Crystal & Symmetry & System & Functional & Calculated band gap Eg [eV] & measured \\
\hline
rhombohedral PdKF₆ & R3̄m, rhombohedral & -1.2% [11̄00] uniaxial strain & vdW-DF3-opt1 & 0.00 & - \\
PtTe2 & P-3m1 & - & HSE06 & 0.00 & PtTe2 (1T monolayer, P-3m1): band gap = 0.51 eV (monolayer, film, scanning tunneling spectroscopy) \\